Calculated properties

Formula	Space group	Theory	net spin moment [Bohr magnetons per atom]	experiment
Rh₂CoSn	I4/mmm, tetragonal	r2SCAN meta-GGA	0.69	saturation moment per atom 0.61 μB
MoPt₁₂Cu₃	P4/mmm, tetragonal	r2SCAN meta-GGA	0.02	-
Ba₄Y₂Cu₅PdO₁₄	Fmmm, orthorhombic	r2SCAN meta-GGA	0.03	-
MnAu₄Zn₅	P4/mmm, tetragonal	r2SCAN meta-GGA	0.00	-
Rb₂NpSi₃O₉	P6₃/m, hexagonal	r2SCAN meta-GGA	0.20	-
Hf₃Zr₃FeBi₂	P6̄2m, hexagonal	r2SCAN meta-GGA	0.00	-
Pb₂IrF₈	C2/m, monoclinic	r2SCAN meta-GGA	0.09	-
Y8Co	P-62m	r2SCAN meta-GGA	0.00	-